compound & symmetry & system & theory & remark & result & measured \\
\hline
CuCNSe & R3m & - & TASK & - & calculated minimum vertical band gap 3.251 eV & - \\
ordered Sr0.5Ca0.5HfO3 & Imm2, no. 44 & - & hybrid DFT (HSE06) & - & calculated minimum vertical band gap 5.760 eV & - \\
Rb3Tl2InO6 & C2/m, no. 12 & same cell size and shape as Cs3Tl2InO6 & DFT (r2SCAN) & - & nearest-neighbor distance averaged over all atoms 2.459 angstrom; Rb-site bond length averaged over the 6 nearest neighbours 2.976 angstrom & - \\
RbPdO6Br & P312 & on the lattice of CsPdO6Br & DFT (r2SCAN) & without LO-TO splitting & top zone-centre optical mode 662 cm-1 & - \\
CuAgGa2Br8 & C2, no. 5 & - & DFT (PBEsol) & - & average ε∞ 3.841; n_avg (long-wavelength limit, mean over directions) 1.960 & - \\
V5Pd & Cmmm, no. 65 & P = 1.5 GPa & MS-PBEl & - & cell volume per atom 13.4 A^3/atom & - \\
ScRhAu2 & P4/mmm, no. 123 & uniaxial strain ∥ [110]: -1.5% & MS2 & - & calculated band gap 0.00 eV & - \\
Zn2SnTe3Se & Cm & - & hybrid DFT (HSE06) & - & cell volume per atom 30.9 A^3/atom & - \\
Lu2Si2O7 & C2/m & - & DFT (r2SCAN) & - & mean Lu–neighbor distance (6 nearest neighbors) 2.231 angstrom & - \\
WPt8 & I4/mmm, no. 139 & - & EAM (force field) & - & lowest optical phonon frequency at Γ (imaginary shown as negative) 77.28 cm-1 & - \\
Ta2NbAsP2 & Amm2 & -3% uniaxial strain along [001], other dimensions held & DFT (r2SCAN) & - & nearest-neighbor distance averaged over all atoms 2.526 angstrom; d_min(P–first shell) 2.511 angstrom; longest center-to-vertex distance in the P coordination polyhedron 2.530 angstrom & - \\
YPt3P & P4mm, no. 99 & -3% (001) biaxial strain, out-of-plane dimension fixed & HSEsol & - & lowest optical phonon frequency at Γ (imaginary shown as negative) 94.02 cm-1 & - \\
Ru4Cu3NiP4 & P-43m & on the lattice of Ru4NiPd3P4 & DFT (r2SCAN) & - & nearest-neighbor distance averaged over all atoms 2.370 angstrom; Cu-site bond length averaged over the 4 nearest neighbours 2.403 angstrom & - \\
FeRh3Al2 & P4/mmm & +3% uniaxial strain along [100] & SevenNet-l3i5 (machine-learned potential) & without LO-TO splitting & top zone-centre optical mode 371 cm-1 & - \\
B1 zirconium carbide & - & biaxially strained by -3% in the (110) plane & DFT (PBEsol) & - & cell volume per atom 12.2 A^3/atom & unstrained ZrC (Fm-3m): volume 12.98 Å³/atom (298 K, diffraction) \\
Li3TlI4 & Cmmm, no. 65 & - & DFT (PBEsol) & - & E_form -1.17 eV/atom & - \\
ordered Y3CdAl0.5In1.5 & I4mm, no. 107 & - & PET-MAD-S 1.6 (machine-learned potential) & without LO-TO splitting & top zone-centre optical mode 227 cm-1 & - \\
Ta3HfV2C6 & P4mm, no. 99 & - & r2SCAN+SOC & - & E_form -0.69 eV/atom & - \\
PNO & I212121 & -0.8% uniaxial strain along [100] & DFT (PBEsol) & - & cell volume per atom 12.5 A^3/atom & - \\
CsMg4As3 & P4/mmm, no. 123 & - & DFT (LDA) & - & hole conductivity effective mass (directional harmonic mean) 0.382 m₀ & - \\
L12 TiPd3 & - & - & r2SCAN-L & - & DOS near EF (about ±0.2 eV) 0.645 states/eV per atom; mean Fermi velocity ⟨vF⟩ 1.993 10⁵ m/s & - \\
ordered Ga0.4Al0.6P & I-4m2, no. 119 & P = 3 GPa & HISS & - & calculated minimum vertical band gap 2.555 eV & - \\
ordered Ba3Sr0.5Ca1.5Mg & Imm2, no. 44 & - & PET-OMAD-S (machine-learned potential) & - & E_form 0.04 eV/atom & - \\
MgCN2 (magnesium cyanamide) & R-3m, no. 166 & biaxially strained by -0.5% in the (11-20) plane & mBEEF & - & cell volume per atom 10.8 A^3/atom & - \\